Crystal; Space group; System; Method; Remark; Result; expt.
orthorhombic CaPbHf2O6; Pmm2, #25; -; SevenNet-l3i5 (machine-learned potential); -; min. optical phonon freq. at Γ (imag. as negative) 33.31 cm⁻¹; -
monoclinic Hf5NbC6; C2/m, #12; under biaxial strain of +2.4% in the (001) plane; DFT (PBE); -; average volume per atom 13 Å³ per atom; -
In2TeSe; R3m; -; DFT-LDA; doubtful; "G_VRH 14.24 GPa; E_Hill 36.47 GPa; elastic stiffness constant C11 63.50 GPa; elastic stiffness constant C12 20.42 GPa; elastic stiffness constant C13 15.45 GPa; elastic stiffness constant C33 33.38 GPa"; -
tetragonal Ti2Cd; I4/mmm, #139; -; DFT (PBE); -; average volume per atom 18 Å³ per atom; volume = 18.36 Å³/atom (diffraction)
trigonal ordered Cd0.5Zn0.5S; P3m1, #156; under biaxial strain of +1.5% in the (11-20) plane; DFT (PBEsol); -; ε_zz (z normal to the (11-20) plane) -1.459 %; -
tetragonal LaGe2 (lanthanum digermanide); I4/mmm, #139; -; r2SCAN meta-GGA; -; ΔH_f -0.5 eV/atom; -
tetragonal BiNiO3 (bismuth nickelate); P4mm, #99; -; TPSS; -; theoretical VBM–CBM gap 0.0 eV; BiNiO3 (triclinic distorted perovskite, P-1): band gap = 1.1 eV (powder, soft X-ray emission and absorption)
monoclinic Ru2CoNiSi8; Cm, #8; -1% [001] uniaxial strain; r2SCAN meta-GGA; -; "electronic density of states near the Fermi level (within about 0.4 eV) 0.264 states/eV per atom; E(ε) − E(0) 0.800 meV/atom; σ (uniaxial, tension positive) -1.907 GPa"; -
ZnPb2HfO5; P3m1; -; rev-vdW-DF2; -; average volume per atom 16 Å³ per atom; -
SnGeSi4N8; Pm; +3% uniaxial strain along [001]; GFN1-xTB (tight binding); -; "E(ε) − E(0) 5.822 meV/atom; σ (uniaxial, tension positive) 5.291 GPa"; -
hexagonal ordered VSe0.5Te0.5; P-6m2, #187; -; DFT (PBEsol); not the ground state; ΔH_f -0.3 eV/atom; -
ZrSn2S6; -; sheet, on the lattice of TiSn2S6; DFT (PBE); -; EA 5.6 eV; -